Computed values

1. Mg4SSe2Te (C2): HSE06 hybrid DFT average volume per atom 27 Å3/atom
2. tetragonal potassium uranate (I4/mmm), +1% biaxial strain in the (100) plane: DFT (PBEsol) average volume per atom 18 Å3/atom [experiment: unstrained K2UO4 (I4/mmm): volume = 17.62 Å³/atom (diffraction)]